[RPBE+D3] tellurium-I: Hill shear modulus = 16.74 GPa, VRH Young's modulus = 40.34 GPa, C11 = 34.26 GPa, C12 = 6.68 GPa, C13 = 19.67 GPa, C33 = 65.09 GPa; vs observed: shear modulus = 15.7 GPa (291 K), Young's modulus = 40 GPa (hexagonal), C11 = 32.6 GPa (at room temperature, on a single crystal), C12 = 9 GPa (single crystal, 293 K, ultrasonic), C13 = 24.9 GPa (trigonal, single crystal, constant electric field), C33 = 71 GPa (single crystal)
[PBEsol] spinel copper(II) gallate: average volume per atom = 10.3 Å³ per atom
[LDA] B82 Ni2In: heat of formation = -0.04 eV per atom
[PBEsol] TiSi3O8 (P3, No. 143), pressurized to 1.5 GPa: average volume per atom = 16.6 Å³ per atom
[PBEsol] InGa3O6 (R3), -1% biaxial strain in the (0001) plane: (0001) out-of-plane strain = 0.859 %
[WC] CoMnVS4 (Imma, No. 74): density of states within about 0.4 eV of the Fermi energy = 0.592 states/eV per atom, spin polarization around the Fermi energy = 19.96 %, largest local spin magnetic moment μ_spin = 3.670 μB
[PET-MAD-S 1.6+D3(BJ) (machine-learned potential)] marcasite ferrous disulfide (Pnnm, No. 58), +0.8% strain applied along the [001] axis: average volume per atom = 13.3 Å³ per atom; vs observed: unstrained FeS2 (Pnnm): volume = 13.61 Å³/atom (diffraction)
[PBEsol] Hf2WSiO8 (Pm, No. 6): average volume per atom = 10.9 Å³ per atom